| Formula | Space group | System | Theory | Remark | Result | measured |
|---|---|---|---|---|---|---|
| Al5P3As2 | I-4m2 | - | PET-OMAD-S (machine-learned potential) | - | volume 21.4 Å³ per atom | - |
| HfRuPtSi2 | I-4m2, #119 | - | DFT-PBE | - | density 11.28 g/cm³; mean distance to the nearest neighbour 2.476 Å; lattice constant a 3.968 Å; lattice constant c 9.924 Å; mean distance from the Hf site to its 16 nearest neighbours 3.103 Å | - |
| PtInPb | Imma | on the lattice of PtCdPb | DFT-PBE | - | density of states within about 0.2 eV of the Fermi level 0.277 states/eV per atom | - |
| NbSnS4 | - | isolated sheet | DFT (r2SCAN) | - | density of states within about 0.2 eV of the Fermi level 0.449 states/eV per atom | - |
| ScMnCo | Imma, #74 | [010], [001] shear strain component = +3.38% | DFT-PBEsol | not the ground state | mean distance to the nearest neighbour 2.474 Å; shortest distance from Mn to its first shell of neighbours 2.276 Å; longest distance from Mn to its first shell of neighbours 2.456 Å | - |
| InCuSn | I4/mmm | - | PET-MAD-S 1.6 (machine-learned potential) | - | formation energy 0.07 eV per atom | - |
| copper gallium selenide (CuGaSe2) | P3m1, #156 | - | DFT-PBE | - | formation energy -0.40 eV per atom | CuGaSe2 (I-42d): formation enthalpy -316.6 kJ/mol |
| Na5Cl4Br | R-3m, #166 | -1.2% isotropic strain within the (11-20) plane | DFT-PBEsol | - | volume 22.5 Å³ per atom | - |
| Ba3Hf3Al2 | P-4m2 | - | DFT-PBEsol | - | lattice constant a 4.867 Å; lattice constant c 9.386 Å; density 7.479 g/cm³; mean distance to the nearest neighbour 3.223 Å; shortest distance from Hf to its first shell of neighbours 3.066 Å; longest distance from Hf to its first shell of neighbours 3.442 Å | - |
| SnSi7C8 | Pm, #6 | [010], [001] shear strain component = +4.5% | HSE06@PBE | - | calculated smallest direct gap 2.466 eV | - |
| AlGaNAs | R3m, #160 | - | DFT-PBEsol | - | formation energy -0.29 eV per atom | - |
| cinnabar-type cadmium(II) telluride | - | -1.5% isotropic strain within the (0001) plane | DFT-PBE | - | energy relative to the unstrained cell 2.625 meV/atom; mean in-plane stress, positive in tension -0.826 GPa | - |
| InGaAlAs3 | P3m1, #156 | - | DFT (LDA) | - | elastic Debye temperature 313.5 K | - |
| LiLaBi2 | P4/nmm | -1.5% uniaxial strain along [110] | DFT (r2SCAN) | - | lattice constant a 4.472 Å; lattice constant c 11.43 Å; density 8.198 g/cm³; mean distance to the nearest neighbour 3.063 Å; shortest distance from Li to its first shell of neighbours 2.881 Å; longest distance from Li to its first shell of neighbours 3.729 Å | - |
| elpasolite Cs2KInF6 | Fm-3m | +1.5% shear strain between [110] and [001] | DFT (LDA) | doubtful: the k-points may have missed a band edge, or a crossing of bands | hole mass (harmonic mean over directions) 1.971 m_e | - |
| AgIn | P-6m2 | - | r2SCAN+rVV10 | - | density of states within about 0.2 eV of the Fermi level 0.269 states/eV per atom; mean Fermi velocity 11.84 10⁵ m/s | - |
| GeSi7 | I-42m | - | GFN1-xTB (tight binding) | - | hole mass (harmonic mean over directions) 0.292 m_e; shear modulus (Hill average) 44.99 GPa; Young's modulus (Hill average) 114.0 GPa; elastic constant C11 126.0 GPa; elastic constant C12 59.56 GPa | - |
| RuNbN2 | P3m1 | at 6 GPa | DFT-PBE | - | lattice constant a 3.254 Å; lattice constant c 5.355 Å; density 7.506 g/cm³; mean distance to the nearest neighbour 1.975 Å; shortest distance from N to its first shell of neighbours 1.898 Å; longest distance from N to its first shell of neighbours 2.126 Å | - |
| YScAlN3 | Amm2, #38 | at p = 12 GPa | DFT (r2SCAN) | - | longest distance from Al to its first shell of neighbours 2.244 Å; change in volume -6.372 % | - |
| face-centered cubic cobalt metal | - | opposite spins on successive (001) layers | DFT-PBE | - | density of states within about 0.4 eV of the Fermi level 2.166 states/eV per atom; largest spin moment on one atom 1.387 μB | Co (cubic close-packed (fcc), nanocrystalline, Fm-3m): ordered moment 1.8 μB (film, 21.6 nm, for Co, 300 K, SQUID magnetometry) |
| TiTaRu2 | P4/mmm | +0.5% uniaxial strain along [001] | DFT-PBEsol | - | mean transverse strain -0.201 % | - |
| BaPbSn2O6 | I4mm, #107 | lattice fixed to that of BaPbTi2O6 | hybrid DFT (HSE06) | - | calculated band gap 3.71 eV | - |
| AlNO4 | P3221 | - | DFT-PBEsol | - | lowest optical phonon at the zone centre (negative if imaginary) 87.66 cm⁻¹; mean electronic relative permittivity 3.003; long-wavelength refractive index (mean over directions) 1.733; birefringence (extraordinary less ordinary index) 0.029 | - |
| Cr2SbTe | P-6m2 | -2.4% biaxial strain in the (0001) plane | AM05 | - | volume 19.3 Å³ per atom | - |
| antiperovskite Ca3SnO | Pm-3m, #221 | +0.75% axial strain in the [001] direction | DFT-PBE | - | volume 22.9 Å³ per atom | unstrained Ca3SnO (Pm-3m): volume 22.59 Å³/atom (diffraction) |
| In3As2P | P3m1, #156 | - | PET-MAD-S 1.6+D3(BJ) (machine-learned potential) | - | volume 27.1 Å³ per atom | - |
| CdZnCl4 | P2/m, #10 | - | HSE06@PBE | - | calculated smallest direct gap 5.025 eV | - |
| Mg2CdZn3O6 | P3m1, #156 | +2.4% isotropic strain within the (11-20) plane | DFT-PBEsol | - | strain normal to the (11-20) plane -1.802 % | - |
| LaLuCO | R3m, #160 | -1.5% axial strain in the [0001] direction | SevenNet-0 (machine-learned potential) | - | lowest optical phonon at the zone centre (negative if imaginary) 78.21 cm⁻¹ | - |
| Cd4S2TeSe | P1 | - | SevenNet-0 (machine-learned potential) | - | formation energy -0.58 eV per atom | - |
| Cs2Mn2Pb2O7 | P-3m1, #164 | - | PBE+U | - | largest spin moment on one atom 3.210 μB | - |
| BaPb2Ti3O9 | Cmmm, #65 | - | mBJ | - | calculated band gap 2.24 eV | - |